Simulation summary

We ran DFT (PBEsol) on InAl2P3 in I-4m2 and found that its directionally averaged hole effective mass (harmonic mean) is 0.288 m_e.
We ran r²SCAN+SOC on theta-NTa in No. 187 (under uniaxial strain of +3% in the [0001] direction) and found that its V/N is 11.0 Å³ per atom. As measured, unstrained NTa (P-6m2) has a volume of 10.78 Å³/atom (diffraction).